Simulation summary

Within LDA, the (0 0 1) face of rock-salt titanium nitride [Fm-3m] (4.2 Å film) is found to have an average nearest-neighbour interatomic distance of 2.026 angstrom, an extent of the slab's atomic coordinates along the surface normal of 2.136 angstrom and a minimum atomic pair distance r_min of 2.026 angstrom.

monoclinic Ti3Co4Al5 [Pm] was studied in r²SCAN, where its near-Fermi-level density of states (DOS, window half-width ≈ 0.4 eV) equals 0.677 states/eV per atom.

Within SevenNet-l3i5 (machine-learned potential), tetragonal MnNiCo2Pd12 [I4/mmm] is found to have a heat of formation of -0.02 eV/atom.

Within r²SCAN, a neutral P vacancy (site 2 of 2) in orthorhombic In2Ga2P3As [Cmm2] (32-atom cell) is found to have a total spin magnetic moment of the cell of 0.999 μ_B and a maximum atom-resolved spin moment of 0.068 μ_B.

Within r2SCAN+D4, a nanosheet of matlockite-type bismuth oxychloride (3 layers) is found to have an E_vac − E_CBM of 4.75 eV.

The (10-10) face of melonite (nickel ditelluride) (6.6 Å film) was studied in GGA-PBE, where its computed VBM–CBM gap equals 0.00 eV. When bulk NiTe2 (P-3m1) is measured, the band gap is 0 eV (a metal, no gap).

The (11-20) face of rhombohedral AuAg [R-3m] (8.8 Å film) was studied in revPBE (remark: doubtful: it includes the strain energy of another functional's geometry), where its specific surface energy equals 0.71 J m⁻².

Within GFN1-xTB (tight binding), trigonal Ge3Si3C2 [P3m1] is found to have a near-Fermi-level density of states (DOS, window half-width ≈ 0.4 eV) of 0.197 states/eV per atom.

A nanosheet of PdNb2SeS5 was studied in GGA-PBE, where its computed VBM–CBM gap equals 0.00 eV.

Within HSE, substitutional Si on the Al site in wurtzite aluminum arsenide (4.17% Si) is found to have a computed max. energy gap near EF of 1.631 eV, a computed E_LUMO − E_HOMO of 0.055 eV, a total spin magnetic moment of the cell of 1 μ_B and a maximum atom-resolved spin moment of 0.105 μ_B. Measurements on undoped AlAs (F-43m) find a band gap of 2.16 eV (298 K).

Within GGA-PBE, a neutral N vacancy in trigonal SrMg2N2 [P-3m1] (30-atom cell, from the pure elements) is found to have a defect formation energy of 3.53 eV.

The (0 1 0) face of orthorhombic W2Mo [Fmmm] (9.0 Å film) was studied in GGA-PBE, where its electron work function equals 4.77 eV.

Substitutional Al on the Cd site (site 2 of 2) in orthorhombic PbCd4Se5 [Imm2] (25% Al) was studied in RPBE, where its computed max. energy gap near EF equals 0.448 eV and its computed E_LUMO − E_HOMO equals 0.000 eV.

Within GGA-PBEsol, neutral antisite Bi on the Sb sublattice in a sheet of SnBiSbS4 (28-atom cell, from the pure elements) is found to have a defect formation energy of -0.32 eV.

The (110) surface of zinc-blende GaAs [F-43m] (4.1 Å film) was studied in HSE06@PBE, where its ionisation energy equals 5.63 eV. In the lab, it shows an ionisation energy of 5.56 eV ((110) face).

The (0 1 0) face of orthorhombic PbSn3O8 [Cmmm] (3.5 Å film) was studied in PBE+D3(BJ), where its electron work function equals 6.31 eV.

The (0 1 0) face of monoclinic hafnium titanate [P2_1/m] (7.3 Å film) was studied in GGA-PBEsol (remark: doubtful: it includes the strain energy of another functional's geometry), where its specific surface energy equals 0.66 J m⁻².

The (0 1 0) face of monoclinic Al6As3SbP2 [Cm] (12.1 Å film) was studied in GGA-PBEsol, where its computed direct gap Eg,dir equals 1.113 eV.

cubic Pt3Rh [Pm-3m] was studied in r²SCAN (remark: doubtful), where its mixing energy relative to Rh and Pt in the Fm-3m structure equals -15.17 meV/atom.

Within r²SCAN, the (0 1 0) face of orthorhombic tantalum pentoxide [Cmmm] (6.6 Å film) is found to have an ionisation energy of 5.88 eV.

The (1 1 0) face of B2 TiFe (16.5 Å film) was studied in LDA, where its near-Fermi-level density of states (DOS, window half-width ≈ 0.2 eV) equals 0.576 states/eV per atom.

Within LDA (VWN), MoSeTe [P63mc] is found to have a mh* (harmonic average over directions) of 1.082 m_0.

The (1 1 0) face of cubic europium sulfide [Fm-3m] (12.1 Å film) was studied in HSE03, where its magnetic moment equals 3.50 μB per atom.

The (10-10) surface of CoNiSi4 [R-3m] (4.4 Å film) was studied in LDA, where its computed VBM–CBM gap equals 0.00 eV.

trigonal Pb2SSe [P3m1] was studied in HSE, where its computed VBM–CBM gap equals 1.65 eV. Experimentally, PbS0.5Se0.5 (alloy, Fm-3m) has a band gap of 0.33 eV (300 K).

Within GGA-PBE, the (10-10) surface of CoZn [P6/mmm] (11.3 Å film) is found to have a magnetic moment of 0.68 μB per atom.

CoPdSi2 [P21] was studied in r²SCAN (remark: doubtful: it includes the strain energy of another functional's geometry), where its heat of formation equals -0.31 eV/atom.

Within GGA-PBE, the (0 1 0) face of orthorhombic Ta2NbCN2 [Amm2] (18.5 Å film) is found to have a specific surface energy of 3.13 J m⁻².

Within r2SCAN+D3(BJ), the (0 1 0) face of orthorhombic In5NP3As [Imm2] (8.2 Å film) is found to have a specific surface energy of 0.82 J m⁻².

The (0 0 1) face of monoclinic Ta3Ge4Si2 [C2] (6.7 Å film) was studied in GGA-PBEsol, where its specific surface energy equals 2.32 J m⁻².

The (0 0 1) face of monoclinic AuIn2Sb2 [P2/c] (5.7 Å film) was studied in r²SCAN, where its near-Fermi-level density of states (DOS, window half-width ≈ 0.2 eV) equals 0.391 states/eV per atom.

PbSnSTe [R3m] was studied in PET-OMat-S (machine-learned potential) (remark: doubtful: the cell is unstable against strain in DFT), where its isotropic shear modulus μ (Hill approximation) equals 12.32 GPa, its Young's modulus E in the Hill approximation equals 32.99 GPa, its second-order elastic constant C11 equals 62.15 GPa, its second-order elastic constant C12 equals 29.46 GPa, its second-order elastic constant C13 equals 25.60 GPa and its second-order elastic constant C33 equals 35.78 GPa.